Crystal & Symmetry & System & Method & Result & experimental value \\
\hline
ordered W$_{0.5}$Mo$_{0.5}$S$_2$ & P-6m2, no. 187 & biaxially strained by +1.5% in the (0001) plane & PBE0 & computed electronic band gap 1.81 eV & unstrained W0.5Mo0.5S2 (alloy, P63/mmc): band gap 1.4 eV (photoluminescence at ambient conditions) \\
MgGeO2 & P3m1 & - & PBEsol & computed minimum direct band gap 1.185 eV & - \\
NbMoReWS$_8$ & Pmm2, no. 25 & +2% (010) biaxial strain, out-of-plane dimension fixed & r2SCAN+rVV10 & density of states within about 0.4 eV of the Fermi energy 0.305 states/eV per atom & - \\
ZrV$_2$SSe$_5$ & P3m1, no. 156 & same cell size and shape as ZrSn$_2$SSe$_5$ & LDA & total magnetic moment per atom 0.26 Bohr magnetons per atom & - \\
Al2ScInN4 & R3m & - & PBEsol & electron effective mass m* 0.56 m_0 & - \\
In4PAsSb2 & I-4 & - & MACE-MPA-0 (machine-learned potential) & formation energy -0.17 eV/atom & - \\
Sr$_3$Rh$_2$S$_7$ & I4/mmm, no. 139 & - & PBE & computed electronic band gap 0.00 eV & - \\
Na4OsN2S & P4/mmm & - & PBEsol & formation energy -0.37 eV/atom & - \\